rhombohedral GaAlO3 (R-3c, No. 167) by PBE+D3 → calculated band-gap energy 2.83 eV; vs lab value: GaAlO3 (alloy, R-3c): band gap 6.45 eV (film, XPS energy-loss onset)
AlB3N4 (P-6m2), at 0.5 GPa by r2SCAN+D4 → calculated band-gap energy 2.95 eV
CdMnZnS3 (Imm2) by AM05 (remark: not the ground state) → calculated band-gap energy 0.60 eV
rhombohedral ordered Cs0.5Na0.5F (R-3m, No. 166), ε_biax = +1.5% in the (0001) plane by GW (G0W0@PBE) → calculated band-gap energy 8.53 eV
orthorhombic ordered SrZr0.5Ti0.5O3 (Amm2, No. 38) by PBE+rVV10L → calculated band-gap energy 2.82 eV
orthorhombic lead tin tetrafluoride (C2221, No. 20), ε_biax = -1% in the (010) plane by SCAN → calculated band-gap energy 3.44 eV; vs lab value: unstrained PbSnF4 (fluorite, Fm-3m): band gap 3.5 eV (quenched to room temperature)
tetragonal aluminum orthoniobate (P-4m2, No. 115) by GW (G0W0@PBE) → calculated band-gap energy 3.45 eV
nantokite (copper monochloride), +1.5% biaxial strain parallel to (110), zero out-of-plane strain by HSE → calculated band-gap energy 2.30 eV; vs lab value: unstrained CuCl (F-43m): band gap 3.5 eV (direct, approximate)
trigonal SiH (P-3m1, No. 164) by GW (G0W0@PBE) → calculated band-gap energy 3.00 eV
Sc3InAl2N6 (P4mm), +0.8% biaxial strain in the (001) plane by AM05 → calculated band-gap energy 0.36 eV
ScIn3O6 (Cm) by HSE → calculated band-gap energy 3.38 eV
trigonal Ge7Si5 (P3m1, No. 156), ε_biax = -3% in the (10-10) plane by r²SCAN → calculated band-gap energy 0.00 eV
rhombohedral LaYAl2O6 (R32, No. 155) by HSE → calculated band-gap energy 6.21 eV
monoclinic ordered Sn2.5Ge1.5Pb (Cm, No. 8) by PBE+D3(BJ) → calculated band-gap energy 0.00 eV
monoclinic SnGeSiN4 (P21/m, No. 11), ε_biax = -3% in the (001) plane by SCAN → calculated band-gap energy 2.31 eV
PbZnTe2 (I4/mcm), at 2 GPa by optB88-vdW → calculated band-gap energy 0.00 eV